At the PBEsol+U level, ScBi2FeO6 (space group R3) (+1% biaxial strain in the (0001) plane) shows an atomic volume of 13 Å^3/atom.
According to HSE06, LuGaO3 (space group Imm2, no. 44) has a calculated band gap E_g of 4.6 eV.
Experimentally, Si3N4 (P63/m) has a volume of 10.39 Å³/atom (150 K, diffraction). According to PET-OMAD-S (machine-learned potential), γ-Si3N4 (space group Fd-3m) has an atomic volume of 8 Å^3/atom.
At the PBEsol level, NiCo3RuSi10 (space group Imm2, no. 44) (+3% biaxial strain parallel to (001)) shows an electronic DOS in a window of about ±0.4 eV centered on the Fermi energy of 0.380 states/eV per atom, a strain energy per atom of 16.72 meV/atom and a mean in-plane stress σ_∥ (positive = tensile) of 6.412 GPa.
At the PBEsol level, Ga3InSb4 (space group P3m1) shows an atomic volume of 30 Å^3/atom.
At the PET-OMat-S (machine-learned potential) level, NbGaSr2N4 (space group P4mm, no. 99) shows an atomic volume of 16 Å^3/atom.
According to PBEsol, Sn2Si3C5 (space group R3m) (+3% biaxial strain in the (10-10) plane) has a calculated band gap E_g of 0.4 eV.
According to B3LYP, ScK3Cl6 (space group Fm-3m, no. 225) has a calculated minimum direct energy gap of 5.920 eV.
At the revPBE level, anatase HfO2 (space group I41/amd) (remark: doubtful: it includes the strain energy of another functional's geometry) shows a total energy with respect to the P21/c structure of -32.42 meV/atom.
Experiment gives NaNbO3 (R3c) a = 5.486, c = 13.73 Å (84 K, diffraction). Experiment gives NaNbO3 (perovskite type) a density of 4.556 g/cm³ (X-ray cell volume). According to PBEsol, sodium niobium oxide (space group R3c, no. 161) has a crystallographic density D_x of 4.555 g/cm3, an average nearest-neighbor distance ⟨d_NN⟩ of 1.998 angstrom, a lattice constant a of 5.494 angstrom, a lattice parameter c of 13.71 angstrom and a mean distance between the sodium site and the 6 closest atoms of 2.481 angstrom.
At the PET-OMAD-S+D3(BJ) (machine-learned potential) level, ordered Mg0.5Zn0.5Se (space group P3m1, no. 156) shows a C44 of 12.31 GPa.
At the PBE level, Ba2TiSnO6 (space group P4mm) (-1% biaxial strain in the (001) plane) (remark: doubtful) shows a hole effective mass (harmonic mean over directions) of 1.140 m₀.